{"formula": "GaAlN2", "sg": "R3m", "xc": "GGA-PBE", "calculated band gap [eV]": 2.7}
{"formula": "ScNbO4", "sg": "P-4m2", "case": "pressure: 8 GPa", "lab value": "ScNbO4 (monoclinic wolframite-type, P2/c) at ambient pressure: band gap = 4.8 eV (powder, UV-vis diffuse reflectance)", "xc": "SCAN", "calculated band gap [eV]": 2.1}